DFT results

HSE03 run on MgMnNi₄Au₂N₂ [I4/mmm] (remark: not the ground state) finished: density of states N(E) averaged over approximately E_F ± 0.2 eV = 0.161 states/eV per atom, spin polarisation of the electronic states near the Fermi level = -17.47 %, maximum atom-resolved spin moment = 3.487 μ_B
PET-OMAD-S (machine-learned potential) run on SrMgZn₂Ga₂ [P3̄m1] finished: elastic stiffness constant C44 = 22.87 GPa, Poisson's ratio (Voigt–Reuss–Hill average) = 0.255, longitudinal sound velocity v_l (polycrystalline) = 4.074 km/s, polycrystalline transverse sound velocity = 2.336 km/s, Θ_D (elastic) = 283.6 K
MACE-MPA-0 (machine-learned potential) run on GaAl₄As₅ [I4̄m2] finished: Θ_D (elastic) = 347.1 K
PET-MAD-S 1.6 (machine-learned potential) run on CaV2PdO8 [P-3] (remark: without LO-TO splitting) finished: maximum zone-center phonon frequency (no LO-TO splitting) = 991 cm⁻¹
PET-OMat-S (machine-learned potential) run on CaAuCuGe₂ [I4̄m2] finished: V/N = 19.5 Å³/atom
DFT-LDA run on SrInP [P3m1] finished: calculated smallest direct gap = 0.699 eV
GGA-PBEsol run on CsScSTe [R3m] finished: V/N = 29.3 Å³/atom
rigid-ion Morse (force field) run on orthorhombic tridymite (SiO₂) [C222₁], (100) in-plane biaxial strain of +1% finished: total energy per atom referenced to zero strain = 0.862 meV per atom, direction-averaged in-plane stress σ_ip (positive for tension) = 0.964 GPa
HSE03 run on LiSrN [P4₂/mmc] finished: calculated bandgap energy = 0.98 eV
HSE run on MgCaO₂ [R3̄m], (0001) in-plane biaxial strain of -0.8% finished: calculated smallest direct gap = 6.118 eV
MACE-MPA-0 (machine-learned potential) run on α-SrSiO3 [C2/c], +2.4% biaxial strain in the (001) plane finished: V/N = 15.9 Å³/atom; vs lab value: unstrained SrSiO3 (C2/c): volume = 14.87 Å³/atom (293 K, diffraction)
DFT-LDA run on Li₂CaMgBr₄Cl₂ [P1], +2% [010] uniaxial strain, lateral dimensions fixed finished: calculated smallest direct gap = 4.198 eV
GGA-PBEsol run on MgHg₃Se₄ [Pm3̄m] (remark: doubtful: the cell and its end members may not have kept one structure) finished: MgSe–HgSe mixing energy (Fm3̄m endmembers as reference) = 22.00 meV per atom
rVV10 run on Cu₂TeCl₆ [R3̄] finished: heat of formation = -0.69 eV per atom
GGA-PBEsol run on TiTa [P2₁/m] (remark: doubtful) finished: electron-phonon coupling constant λ = 1.238, conduction-electron mean free path at 300 K = 1.482 nm
PET-OMat-S (machine-learned potential) run on Cu3Au-type TiPt₃, pressurized to 8 GPa (remark: without LO-TO splitting) finished: maximum zone-center phonon frequency (no LO-TO splitting) = 185 cm⁻¹